LDA predicts that β-HgS in F-43m (remark: doubtful) has a density ρ of 7.824 g/cc. In experiments on HgS (F-43m), the density is 7.7 g/cm³ (zincblende, 300 K).

PBE+D3(BJ) gives Cd1 Se1 in Fm-3m, no. 225 (NaCl-type starting structure) a density ρ of 7.011 g/cc, an average nearest-neighbor distance ⟨dNN⟩ of 2.830 Å, an a-axis lattice constant of 5.660 Å and a shortest Cd–X distance (X any atom) of 2.830 Å. Measurements on Cd1 Se1 (P63mc) find a density of 5.66 g/cm³.

PBEsol predicts that Mg3 Sn1 in Pm-3m, no. 221 has a density ρ of 3.624 g/cc, an average nearest-neighbor distance ⟨dNN⟩ of 3.143 Å, an a-axis lattice constant of 4.445 Å and a mean distance between the tin site and the 12 closest atoms of 3.143 Å. Experiment gives Mg3 Sn1 (Pm-3m) a = 4.53 Å (nanostructure, aberration-corrected STEM).

PBE gives dhcp Pd in P63/mmc a density ρ of 11.51 g/cc, an average nearest-neighbor distance ⟨dNN⟩ of 2.779 Å, an a-axis lattice constant of 2.779 Å, a lattice parameter c of 9.177 Å and a mean distance between the palladium site and the 12 closest atoms of 2.790 Å. Measurements on Pd (cubic, Fm-3m) find a density of 12 g/cm³ (293 K).

PBE gives gamma′-Fe4C ((001) plane strained biaxially by +3%) a density ρ of 7.103 g/cc, an average nearest-neighbor distance ⟨dNN⟩ of 2.042 Å, a shortest Fe–X distance (X in the first shell) of 1.835 Å, a longest Fe–X distance (X = first-shell neighbor) of 2.739 Å and an ε⊥ (normal to the (001) plane) of -2.420 %.

PBE gives Hf1 O6 Sr2 Zr1 in P4mm, no. 99 a density ρ of 6.203 g/cc, an average nearest-neighbor distance ⟨dNN⟩ of 2.187 Å, an a-axis lattice constant of 4.151 Å, a lattice parameter c of 8.402 Å and a mean distance between the hafnium site and the 6 closest atoms of 2.085 Å.

PBEsol predicts that ordered In0.5Al0.5Sb in P3m1, no. 156 has a density ρ of 5.069 g/cc, an average nearest-neighbor distance ⟨dNN⟩ of 2.702 Å, an a-axis lattice constant of 4.455 Å, a lattice parameter c of 7.343 Å and a mean distance between the aluminum site and the 4 closest atoms of 2.693 Å.

PBE+D3(BJ) predicts that Mo1 Re3 S4 Se4 in Pm, no. 6 has a density ρ of 8.271 g/cc, an average nearest-neighbor distance ⟨dNN⟩ of 2.429 Å, an a-axis lattice constant of 5.688 Å, a cell length b of 3.139 Å, a lattice parameter c of 12.36 Å and an interaxial angle β in the conventional cell of 90.02 °.

r2SCAN gives Ga2 Ru2 Th1 in I4/mmm, no. 139 a density ρ of 10.45 g/cc, an average nearest-neighbor distance ⟨dNN⟩ of 2.610 Å, an a-axis lattice constant of 4.443 Å, a lattice parameter c of 9.233 Å and a mean distance between the gallium site and the 5 closest atoms of 2.468 Å.

rVV10 gives Al1 B2 P3 in P3m1, no. 156 a density ρ of 2.532 g/cc, an average nearest-neighbor distance ⟨dNN⟩ of 2.093 Å, an a-axis lattice constant of 3.243 Å, a lattice parameter c of 20.38 Å and an average P-site bond length (first coordination sphere) of 2.158 Å.

PBE predicts that ordered Zr0.5Ti0.5N in R-3m, no. 166 has a density ρ of 6.372 g/cc, an average nearest-neighbor distance ⟨dNN⟩ of 2.194 Å, an a-axis lattice constant of 3.141 Å, a lattice parameter c of 15.29 Å and a shortest Ti–X distance (X any atom) of 2.170 Å.

PBEsol gives fluorite-type CoSi2 ((001) plane strained biaxially by -0.8%) a density ρ of 5.129 g/cc, an average nearest-neighbor distance ⟨dNN⟩ of 2.296 Å, a shortest Co–X distance (X in the first shell) of 2.296 Å, a longest Co–X distance (X = first-shell neighbor) of 2.296 Å and an ε⊥ (normal to the (001) plane) of 1.004 %. In the lab, unstrained CoSi2 (cubic, Fm-3m) shows a density of 4.95 g/cm³.

PBEsol gives Ge4 S5 Se2 Te1 in Cm, no. 8 a density ρ of 4.889 g/cc, an average nearest-neighbor distance ⟨dNN⟩ of 2.468 Å, an a-axis lattice constant of 11.99 Å, a cell length b of 7.292 Å, a lattice parameter c of 6.842 Å and an interaxial angle β in the conventional cell of 123.2 °.

r2SCAN predicts that SnSe2 in Fd-3m has a density ρ of 5.622 g/cc, an average nearest-neighbor distance ⟨dNN⟩ of 2.721 Å, an a-axis lattice constant of 10.94 Å and a mean distance between the selenium site and the 3 closest atoms of 2.721 Å. As measured, SnSe2 (trigonal, P-3m1) has a density of 6.01 g/cm³.

PBEsol gives Hf1 O6 Pb1 Sr2 in Pmm2, no. 25 a density ρ of 7.529 g/cc, an average nearest-neighbor distance ⟨dNN⟩ of 2.166 Å, an a-axis lattice constant of 4.139 Å, a cell length b of 8.308 Å, a lattice parameter c of 4.214 Å and a mean distance between the lead site and the 6 closest atoms of 2.115 Å.

PBE predicts that Hf1 In2 O6 Zn1 in R-3, no. 148 has a density ρ of 7.305 g/cc, an average nearest-neighbor distance ⟨dNN⟩ of 2.111 Å, an a-axis lattice constant of 5.498 Å, a lattice parameter c of 14.83 Å and a mean distance between the hafnium site and the 6 closest atoms of 2.102 Å.

PBEsol predicts that GaAlAs2 in P3m1 has a density ρ of 4.486 g/cc, an average nearest-neighbor distance ⟨dNN⟩ of 2.454 Å, an a-axis lattice constant of 4.000 Å, a lattice parameter c of 13.17 Å and a mean distance between the arsenic site and the 4 closest atoms of 2.456 Å.

PBE predicts that W2CrO9 in Cmmm has a density ρ of 5.334 g/cc, an average nearest-neighbor distance ⟨dNN⟩ of 1.866 Å, an a-axis lattice constant of 7.435 Å, a cell length b of 12.45 Å, a lattice parameter c of 3.790 Å and a mean distance between the chromium site and the 6 closest atoms of 1.840 Å.

PBE+D3(BJ) gives ordered HfS1.5Se0.5 in P3m1, no. 156 a density ρ of 6.654 g/cc, an average nearest-neighbor distance ⟨dNN⟩ of 2.581 Å, an a-axis lattice constant of 3.541 Å, a lattice parameter c of 12.23 Å and a mean distance between the hafnium site and the 6 closest atoms of 2.593 Å.

PBEsol predicts that Li1 Lu1 O2 in R-3m, no. 166 has a density ρ of 7.795 g/cc, an average nearest-neighbor distance ⟨dNN⟩ of 2.235 Å, an a-axis lattice constant of 3.255 Å, a lattice parameter c of 14.90 Å and a mean distance between the lutetium site and the 6 closest atoms of 2.217 Å.

PBEsol predicts that ordered InAs0.5Sb0.5 in P3m1, no. 156 has a density ρ of 5.641 g/cc, an average nearest-neighbor distance ⟨dNN⟩ of 2.688 Å, an a-axis lattice constant of 4.448 Å, a lattice parameter c of 7.325 Å and a mean distance between the indium site and the 4 closest atoms of 2.733 Å.

PBE predicts that Ga1 N5 Sc3 Y1 in R3m, no. 160 has a density ρ of 5.129 g/cc, an average nearest-neighbor distance ⟨dNN⟩ of 2.259 Å, an a-axis lattice constant of 3.232 Å, a lattice parameter c of 39.04 Å and a mean distance between the gallium site and the 6 closest atoms of 2.213 Å.

PBEsol predicts that Ba4PtO6 in R-3c has a density ρ of 7.316 g/cc, an average nearest-neighbor distance ⟨dNN⟩ of 2.308 Å, an a-axis lattice constant of 10.21 Å, a lattice parameter c of 12.68 Å and an average Ba-site bond length (first coordination sphere) of 2.763 Å. Measurements on it find a = 10.21, c = 12.617 Å (K4CdCl6 type).

rev-vdW-DF2 predicts that Al2 Ge2 S3 Se2 in P3m1, no. 156 has a density ρ of 4.138 g/cc, an average nearest-neighbor distance ⟨dNN⟩ of 2.567 Å, an a-axis lattice constant of 3.697 Å and a lattice parameter c of 15.37 Å.

PBEsol predicts that Bi2 Pt1 in P-3m1, no. 164 (initial space group P-3m1) has a density ρ of 12.84 g/cc, an average nearest-neighbor distance ⟨dNN⟩ of 2.760 Å, an a-axis lattice constant of 4.065 Å, a lattice parameter c of 5.539 Å and a shortest Pt–X distance (X any atom) of 2.760 Å. When Bi2 Pt1 (pyrite, Pa-3) is measured, the density is 13.526 g/cm³ (298 K).

PBE gives B2 Ga2 N3 P1 in Cm, no. 8 a density ρ of 4.680 g/cc, an average nearest-neighbor distance ⟨dNN⟩ of 1.713 Å, an a-axis lattice constant of 11.42 Å, a cell length b of 3.082 Å, a lattice parameter c of 5.288 Å and an interaxial angle β in the conventional cell of 116.8 °.

r2SCAN predicts that O6 Sn1 Sr1 Zr2 in P4/mmm, no. 123 has a density ρ of 5.641 g/cc, an average nearest-neighbor distance ⟨dNN⟩ of 2.242 Å, an a-axis lattice constant of 4.147 Å, a lattice parameter c of 8.299 Å and a mean distance between the tin site and the 12 closest atoms of 2.954 Å.

PBE predicts that La1 Ni2 Se6 Y1 in P4/mmm, no. 123 has a density ρ of 6.311 g/cc, an average nearest-neighbor distance ⟨dNN⟩ of 2.558 Å, an a-axis lattice constant of 4.707 Å, a lattice parameter c of 9.724 Å and a mean distance between the selenium site and the 2 closest atoms of 2.399 Å.

PBE predicts that TlO4F in F-43m has a density ρ of 4.726 g/cc, an average nearest-neighbor distance ⟨dNN⟩ of 2.125 Å, an a-axis lattice constant of 7.392 Å and a mean distance between the fluorine site and the 4 closest atoms of 2.020 Å.

PBEsol predicts that pyrite-type GeO2 has a density ρ of 6.648 g/cc, an average nearest-neighbor distance ⟨dNN⟩ of 1.925 Å, an a-axis lattice constant of 4.711 Å and a mean distance between the germanium site and the 6 closest atoms of 1.925 Å. In the lab, GeO2 (tetragonal, P42/mnm) shows a density of 6.239 g/cm³ (298 K).

rev-vdW-DF2 predicts that PtMoSe3Te in P3m1 has a density ρ of 8.173 g/cc, an average nearest-neighbor distance ⟨dNN⟩ of 2.590 Å, an a-axis lattice constant of 3.488 Å, a lattice parameter c of 12.64 Å and a mean distance between the platinum site and the 6 closest atoms of 2.555 Å.

PBE gives CuAlTe2 in R-3m a density ρ of 6.311 g/cc, an average nearest-neighbor distance ⟨dNN⟩ of 2.825 Å, an a-axis lattice constant of 4.013 Å, a lattice parameter c of 19.57 Å and a mean distance between the copper site and the 6 closest atoms of 2.817 Å. Experimentally, CuAlTe2 (chalcopyrite, I-42d) has a density of 5.5 g/cm³.